Within optB86b-vdW, YbCl2 (ytterbium(II) chloride) (Pbca, #61) is found to have an average volume per atom of 24.3 Å³/atom. Experiment gives YbCl2 (Pbca) a volume of 25.61 Å³/atom (diffraction). Within OFR2, zinc-blende GaN (F-43m) is found to have an average volume per atom of 11.5 Å³/atom. In the lab, GaN (P63mc) shows a volume of 11.52 Å³/atom (diffraction). Within DFT-PBE, CaB6 (calcium hexaboride) (Pm-3m, #221) is found to have an average volume per atom of 10.2 Å³/atom. Experimentally, it has a volume of 10.17 Å³/atom (diffraction). PbFeO(BO3) (Pnma, #62) was studied in PBE0, where its average volume per atom equals 12.8 Å³/atom. Experiment gives PbFeO(BO3) (Pnma) a volume of 12.39 Å³/atom (293 K, diffraction). Within DFT-PBE, CuHg(SeO3)2 (P2_1/c, #14) (remark: it relaxed far from the starting structure) is found to have an average volume per atom of 17.8 Å³/atom. Experiment gives it a volume of 14.51 Å³/atom (293 K, diffraction). Within RPBE, rock-salt silver chloride (Fm-3m, #225) is found to have an average volume per atom of 24.0 Å³/atom. Experiment gives it a volume of 21.33 Å³/atom (diffraction). Within BEEF-vdW, La2Zr2O7 (lanthanum zirconate) (Fd-3m, #227) is found to have an average volume per atom of 14.7 Å³/atom. Experiment gives it a volume of 14.35 Å³/atom (diffraction). tetragonal thallium monoselenide was studied in DFT-HSE06, where its average volume per atom equals 29.6 Å³/atom. Experiment gives TlSe (I4/mcm) a volume of 28.02 Å³/atom (diffraction). Within PBEsol, at 300 K with vibrations, on the crystal relaxed again in that, scheelite-type PbWO4 (I41/a) is found to have an average volume per atom of 15.1 Å³/atom. Measurements on it find a volume of 14.91 Å³/atom (1 K, diffraction). phenakite-type lithium molybdate was studied in vdW-DF3-opt2, where its average volume per atom equals 13.5 Å³/atom. When it is measured, the volume is 13.49 Å³/atom (150 K, diffraction). Within DFT-HSE06, cubic gallium arsenide is found to have an average volume per atom of 22.9 Å³/atom. Experiment gives it a volume of 22.59 Å³/atom (diffraction). Within rev-vdW-DF2, SnNb2O6 (tin niobate) (C2/c, #15) is found to have an average volume per atom of 13.1 Å³/atom. In the lab, it shows a volume of 12.87 Å³/atom (diffraction).